formula; space group; system; functional; remark; result; measured
HfTiNbN3; I4mm; -; MACE-MPA-0 (machine-learned potential); -; volume 11 Å3/atom; -
zincblende Si0.5Ge0.5; -; (110) surface plane, hydrogen-terminated film, 4.0 Å thick; PBE0@PBE; -; ionisation energy 5.8 eV; -
CsVBr3; P6_3/mmc; neutral Va_Br, 30-atom simulation cell; r2SCAN+D3(BJ); not the ground state; "cell spin magnetic moment 19 Bohr magnetons; maximum site-projected spin moment 2.735 Bohr magnetons"; -
RbKS3; Cmc2_1; (100) surface plane, 7.4 Å slab; SCAN; -; ionisation energy 4.7 eV; -
Cd6SeS2Te3; P31m; -; DFT (PBEsol); -; incompressibility 47 GPa; -
ordered Hf0.5Ti0.5Si; Pmn2_1; (010) surface plane, 13.3 Å slab; DFT (PBE); -; E_vac − E_F 2.8 eV; -
BaPbTi2O6; I4mm; -; DFT-LDA; -; "cell length a 5.520 Å; unit-cell parameter c 7.978 Å; D_calc 7.328 g/cc; average nearest-neighbor distance ⟨d_NN⟩ 2.043 Å; average distance d_avg from Ti to the 6 nearest atoms 1.971 Å"; -
TaCuS2; P6_3mc; vanadium substitutional on Ta, 1/8 substitution; revPBE; doubtful: it includes the strain energy of another functional's geometry; substitution energy 0.3 eV; -
TiMoN2; -; (10-10)-cut slab, approximately 7 Å thick, with P on the outermost N sites; DFT (PBEsol); -; "average nearest-neighbor distance ⟨d_NN⟩ 2.146 Å; height difference Δz between the highest and lowest atoms 7.793 Å; nearest-neighbour distance from a substitution site to the rest of the slab 2.483 Å"; -
chalcopyrite ZnSiP2; -; -; HSE06 hybrid DFT; -; "calculated maximum bandgap in the neighbourhood of the Fermi energy 2.031 eV; calculated E_LUMO − E_HOMO 2.031 eV"; band gap 2.1 eV (chalcopyrite, earlier experiments on single crystals)
MnCdPI; P3m1; (11-20) surface, 3.9 Å film; DFT (PBE); -; maximum site-projected spin moment 4.122 Bohr magnetons; -
beta-HgS; -; (110) surface plane, 16.6 Å slab; Stillinger-Weber (force field); -; E_surf 0.7 J/m2; -
ZnGeCS; I2_12_12_1; I_S, 1/8 substitution; DFT-LDA; doubtful: it includes the strain energy of another functional's geometry; substitution energy 2.1 eV; -
ordered In0.5Al1.5O3; R3; Si_Al (site 1 of 3), 1/12 substitution; PET-OMAD-S (machine-learned potential); -; substitution energy 1.8 eV; -
211 MAX phase V2AlC; -; (11-20) surface plane, 7.2 Å slab; DFT (PBEsol); -; DOS within ~0.2 eV of E_F 0.739 states/eV per atom; -
BAs; P3m1; -; rev-vdW-DF2; -; "cell length a 3.388 Å; unit-cell parameter c 7.372 Å; D_calc 3.885 g/cc; average nearest-neighbor distance ⟨d_NN⟩ 1.956 Å; average spacing between adjacent layers 3.686 Å"; BAs (zincblende, F-43m): density 5.22 g/cm³ (300 K)